First-principles data

We ran DFT-PBE on a (11$\bar{2}$0) slab of Al$_2$NP (P3m1) (8.7 Å slab) and found that its electron affinity (EA) is 3.95 eV.

When ruthenium cobalt silicide (RuCoSi$_4$) (C2/m) is calculated with DFT-PBEsol (remark: without LO-TO splitting), the ω$_{max}$(Γ) is 428 cm-1.

When NbWTi2O8 (Cm) is calculated with DFT (r2SCAN) (remark: doubtful: the cell and its end members may not have kept one structure), the ΔE$_{mix}$ vs. Cm WTiO$_4$ and Cm NbTiO$_4$ is -18.87 meV per atom.

We ran DFT (r2SCAN) on a gold dopant on a beryllium site in BeTeO$_4$ (I$\bar{4}$) (1 of 5 replaced) and found that its computed largest E$_g$ near the Fermi energy is 1.571 eV and its computed energy gap between occupied and unoccupied states is 0.885 eV.

When a slab model of the (010) surface of gallium (about 12 Å thick, with mercury in place of the outermost gallium) is calculated with DFT (r2SCAN), the D(E) averaged from about 0.2 eV below to about 0.2 eV above E$_F$ is 0.530 states/eV per atom.

When a nitrogen dopant on a carbon site (site 2 of 2) in ordered Sn$_{1.5}$Ge$_{0.5}$C (P3m1) (x_N = 25%) is calculated with DFT (r2SCAN), the D(E) averaged from about 0.4 eV below to about 0.4 eV above E$_F$ is 0.202 states/eV per atom.

When ordered In$_{0.8}$Ga$_{0.2}$As (Imm2) is calculated with PBEsol+D3(BJ), the average volume per atom is 26.8 Å^3/atom.

When a (100) slab of intermetallic FeCoNi (Imm2) (6.0 Å slab) is calculated with SevenNet-l3i5 (machine-learned potential), the surface formation energy is 2.74 J m⁻².

We ran rev-vdW-DF2 on a sheet of In2TeSe (R3m) (3 layers) and found that its computed min. direct gap is 0.556 eV.

When a titanium dopant on an iron site in rhombohedral bismuth ferrite (R3c) (1 of 6 replaced) is calculated with RPBE (remark: doubtful: the moment doesn't fit the electron count, so bands are partly filled on this k-mesh), the total magnetic moment per cell is 4.299 μB and the largest local spin magnetic moment μ$_{spin}$ is 3.809 μB.

When a molybdenum dopant on a tungsten site in WNbSSe$_3$ (P3m1) (1 of 4 replaced) is calculated with r²SCAN+D3(BJ), the substitutional energy is -0.43 eV.

We ran DFT-PBE on the (10-10) surface of NiAs-type NiBi (P63/mmc) (14.5 Å film) and found that its WF is 4.13 eV.

We ran DFT-PBE on a neutral nitrogen self-interstitial in wurtzite indium nitride (supercell of 36 atoms) and found that its largest displacement magnitude among host-lattice atoms is 0.610 Å.

We ran DFT (r2SCAN) on a 2D form of ordered NbMo$_{0.5}$W$_{0.5}$Se$_4$ (remark: doubtful: the cells may differ in a second way, such as a distortion that only some of them made, so their differences needn't come from the stated change) and found that its alloy formation energy referenced to the corresponding NbWSe$_4$ and NbMoSe$_4$ sheets is -2.610 meV per atom.

When the (110) surface of B2 CoGa (Pm-3m) (12.2 Å film) is calculated with MS2 (remark: doubtful: it includes the strain energy of another functional's geometry), the surface formation energy is 1.85 J m⁻².

We ran DFT-PBEsol on a neutral missing magnesium atom (site 2 of 3) in ordered Mg$_{0.5}$Zn$_{0.5}$O (Cm) (36-atom cell, μ$_i$ = μ$_i$(pure element)) and found that its E$_{form}$ is 8.44 eV.

We ran PBE+D3(BJ) on ordered W$_{0.75}$Mo$_{0.25}$Se$_{1.5}$Te$_{0.5}$ (Pm) and found that its ΔH$_f$ is -0.45 eV/atom.

We ran DFT-PBEsol on lithium vanadium fluoride (LiVF$_4$) (I4$_1$/a) and found that its largest local spin magnetic moment μ$_{spin}$ is 1.583 μB.

We ran PBEsol+D3(BJ) on a (010) slab of Cd$_3$SeTe$_2$ (Imm2) (13.5 Å slab) and found that its electron affinity (EA) is 4.28 eV.

When the (110) surface of InAlN2 (I-42d) (10.1 Å film) is calculated with SevenNet-0+D3(BJ) (machine-learned potential), the surface formation energy is 2.02 J m⁻².

We ran DFT-PBEsol on P substituting for S (6-fold site) in AgAlS2 (P3m1) (12.5% P) and found that its computed largest E$_g$ near the Fermi energy is 0.976 eV and its computed energy gap between occupied and unoccupied states is 0.000 eV. When undoped AgAlS2 (I-42d) is measured, the band gap is 3.19 eV (single crystal, 300 K, thermoreflectance).

When a (010) slab of GaIn$_2$AsP$_2$ (Cc) (18.5 Å slab) is calculated with r²SCAN+D3(BJ), the computed E$_{gap}$ is 1.32 eV.

We ran DFT-PBE on a phosphorus dopant on a tellurium site (next to 3 Bi) in a sheet of GeBi$_2$Te$_4$ (1 of 16 replaced) and found that its substitutional energy is 0.99 eV.

We ran DFT (LDA) on a (010) slab of cobalt nickel silicide (CoNiSi$_2$) (Pmc2$_1$) (17.3 Å slab) and found that its WF is 4.12 eV.